DFT results

Q: What does LDA give for P substituting for O in IrO2 (space group P42/mnm) (1 in 16)?
A: The density of states N(E) averaged over approximately E$_{F}$ ± 0.4 eV is 0.472 states/eV per atom.

Q: What does r2SCAN+rVV10 give for a Nb$_{W}$ center (next to 1 As, 5 I and 2 W) in AsIW (space group No. 6) (doped with 25% niobium)?
A: The density of states N(E) averaged over approximately E$_{F}$ ± 0.4 eV is 0.403 states/eV per atom.

Task: estimate the r²SCAN result for a Zn$_{Al}$ center (site 2 of 2) in Al$_{4}$Cu$_{15}$ (space group No. 123) (doped with 12.5% zinc).
Answer: density of states N(E) averaged over approximately E$_{F}$ ± 0.4 eV 0.300 states/eV per atom

Q: What does WC give for a Cl$_{Se}$ center in Cu$_{3}$Se$_{2}$ (space group No. 8) (sublattice concentration 1/12) (remark: doubtful)?
A: The density of states N(E) averaged over approximately E$_{F}$ ± 0.4 eV is 0.511 states/eV per atom.

Task: estimate the PBE result for SrIr2 (space group Fd-3m) (remark: doubtful: the average over energy may be far from the value at the Fermi level itself, and can even change the other way).
Answer: density of states N(E) averaged over approximately E$_{F}$ ± 0.4 eV 1.007 states/eV per atom

Task: estimate the PBE result for Mo substituting for Zr in HfZr (space group P-6m2) (1 in 18) (remark: doubtful: the average over energy may be far from the value at the Fermi level itself, and can even change the other way).
Answer: density of states N(E) averaged over approximately E$_{F}$ ± 0.4 eV 1.068 states/eV per atom

Q: What does LDA give for Co (space group Fm-3m)?
A: The density of states N(E) averaged over approximately E$_{F}$ ± 0.4 eV is 1.228 states/eV per atom, the spin polarisation near the Fermi level is -45.38 % and the maximum spin magnetic moment on a single atom is 1.621 Bohr magnetons.
When Co (cubic close-packed (fcc), nanocrystalline, Fm-3m) is measured, the ordered moment is 1.8 μB (film, 21.6 nm, for Co, 300 K, SQUID magnetometry).

Task: estimate the PBE result for TiNi2Al (space group Fm-3m).
Answer: density of states N(E) averaged over approximately E$_{F}$ ± 0.4 eV 0.790 states/eV per atom

Task: estimate the PBE result for a neutral Rh-on-Li antisite in Li2RhPtGa4 (space group R-3m) (32-atom cell).
Answer: density of states N(E) averaged over approximately E$_{F}$ ± 0.4 eV 0.328 states/eV per atom

Task: estimate the LDA result for WVO4 (space group P-6m2).
Answer: density of states N(E) averaged over approximately E$_{F}$ ± 0.4 eV 0.294 states/eV per atom, spin polarisation near the Fermi level -21.84 % and maximum spin magnetic moment on a single atom 0.479 Bohr magnetons

Q: What does PBE give for a neutral V$_{Ba}$ center in Ba$_{2}$Cu$_{2}$LaO$_{8}$Ta (space group No. 123) (28-atom supercell)?
A: The density of states N(E) averaged over approximately E$_{F}$ ± 0.4 eV is 0.395 states/eV per atom.

Q: What does PBE give for NbO$_{4}$Zr (space group No. 115) (remark: doubtful)?
A: The density of states N(E) averaged over approximately E$_{F}$ ± 0.4 eV is 0.509 states/eV per atom.

Task: estimate the PBEsol result for HfNZr (space group No. 31).
Answer: density of states N(E) averaged over approximately E$_{F}$ ± 0.4 eV 0.462 states/eV per atom

Task: estimate the PBE+D3(BJ) result for a neutral Sb$_{Se}$ center in S$_{2}$SbSe$_{2}$Ta (space group No. 187) (24-atom supercell).
Answer: density of states N(E) averaged over approximately E$_{F}$ ± 0.4 eV 0.316 states/eV per atom

Q: What does WC give for a neutral V$_{Ru}$ center (site 2 of 2) in MoRu$_{6}$W (space group No. 187) (24-atom supercell)?
A: The density of states N(E) averaged over approximately E$_{F}$ ± 0.4 eV is 0.975 states/eV per atom.

Q: What does PBEsol give for Ir$_{2}$NiRuSi$_{8}$ (space group No. 65)?
A: The density of states N(E) averaged over approximately E$_{F}$ ± 0.4 eV is 0.363 states/eV per atom.